Relaxed structures from a DFT study of interstitial As in InSb (F-43m)

They can include metastable forms and reference structures, such as a clean host or a free molecule. Learned potentials proposed many of the starting structures, and made any amorphous part.

A periodic cell (AsIn27Sb27, charge -1), relaxed in r2SCAN+rVV10 with forces of up to 0.14 eV/Å left:
55
Lattice="9.7811 0 -9.7811 0 9.7811 -9.7811 9.7811 9.7811 0" pbc="T T T"
In 16.213 16.239 -19.435
Sb 11.338 11.315 -17.997
Sb 14.496 14.586 -17.902
Sb 17.837 17.932 -17.847
In 12.997 9.788 -16.295
In 9.781 12.983 -16.346
In 16.255 13.097 -16.252
In 19.431 16.255 -16.214
Sb 15.652 17.339 -15.653
Sb 11.363 8.129 -14.672
Sb 14.65 11.382 -14.65
Sb 11.342 14.577 -14.691
Sb 8.189 11.499 -14.59
Sb 17.896 14.603 -14.498
As 13.578 17.279 -13.559
In 12.997 6.544 -12.995
In 6.388 6.604 -12.951
In 9.758 9.752 -13.018
In 16.292 9.785 -12.996
In 13.02 13.027 -13.024
In 9.788 16.242 -13.01
Sb 11.481 17.887 -11.47
Sb 11.398 4.835 -11.402
Sb 8.132 8.141 -11.367
Sb 14.671 8.127 -11.36
Sb 4.957 11.427 -11.413
Sb 11.387 11.39 -11.392
Sb 17.991 11.32 -11.347
Sb 14.686 14.57 -11.341
Sb 8.133 14.708 -11.318
In 9.77 6.452 -9.76
In 13.018 9.753 -9.758
In 3.235 12.938 -9.799
In 9.757 13.01 -9.751
In 16.345 12.978 -9.778
In 13.02 16.239 -9.775
In 9.773 19.323 -9.784
In 6.515 9.775 -9.73
Sb 14.575 11.508 -8.187
Sb 8.117 4.866 -8.12
Sb 4.843 8.136 -8.149
Sb 11.371 8.147 -8.125
Sb 8.1 11.438 -8.095
Sb 11.314 14.714 -8.128
In 6.46 0.335 -6.468
In 3.213 3.369 -6.527
In 6.513 6.559 -6.504
In 9.734 9.776 -6.505
In 12.967 6.604 -6.391
Sb 4.869 4.937 -4.865
Sb 11.415 11.427 -4.948
Sb 8.154 8.135 -4.835
In 3.342 0.162 -3.334
In 6.536 3.36 -3.219
In 9.794 12.946 -3.244

A periodic cell (AsIn27Sb27, charge -1), relaxed in r2SCAN+rVV10 with forces of up to 0.13 eV/Å left:
55
Lattice="9.7811 0 -9.7811 0 9.7811 -9.7811 9.7811 9.7811 0" pbc="T T T"
Sb 18.238 17.855 -18.183
Sb 11.555 11.579 -17.817
Sb 14.752 14.817 -17.824
In 16.585 19.371 -16.533
In 13.029 9.767 -16.217
In 9.901 13.207 -16.189
Sb 8.2 11.412 -14.809
Sb 17.915 14.56 -14.85
Sb 11.356 8.116 -14.656
Sb 14.699 11.45 -14.675
Sb 14.9 18.134 -14.703
Sb 11.513 14.855 -14.566
In 16.365 16.205 -13.208
In 9.707 9.794 -13.058
In 13.058 6.537 -13.037
In 13.053 13.059 -13.008
In 9.782 16.371 -12.918
As 13.254 17.673 -12.271
Sb 8.069 8.091 -11.47
Sb 17.936 11.49 -11.497
Sb 8.156 14.606 -11.462
Sb 11.413 4.927 -11.405
Sb 14.697 8.164 -11.411
Sb 11.391 11.385 -11.438
Sb 14.682 14.697 -11.389
Sb 5.167 11.612 -11.165
Sb 11.078 17.607 -10.736
In 5.433 8.83 -10.625
In 9.881 0.373 -9.754
In 9.756 6.565 -9.77
In 13.047 9.803 -9.782
In 9.562 12.801 -9.787
In 16.294 13.04 -9.801
In 6.573 16.281 -9.836
In 13.134 3.452 -9.708
In 12.945 15.88 -9.435
Sb 7.712 11.042 -8.565
Sb 8.185 4.864 -8.151
Sb 11.408 8.187 -8.143
Sb 14.788 11.324 -8.146
Sb 4.742 7.969 -8.028
Sb 11.268 14.222 -8.021
In 9.589 9.874 -6.728
In 6.579 12.866 -6.733
In 9.857 16.195 -6.573
In 6.584 6.474 -6.482
In 13.147 6.737 -6.423
In 13.123 12.846 -6.447
Sb 4.87 4.857 -4.896
Sb 8.203 8.16 -4.89
Sb 11.288 11.35 -4.949
In 6.602 3.247 -3.367
In 3.471 0.556 -3.289
In 0.035 3.345 -3.33
In 6.537 9.767 -3.29
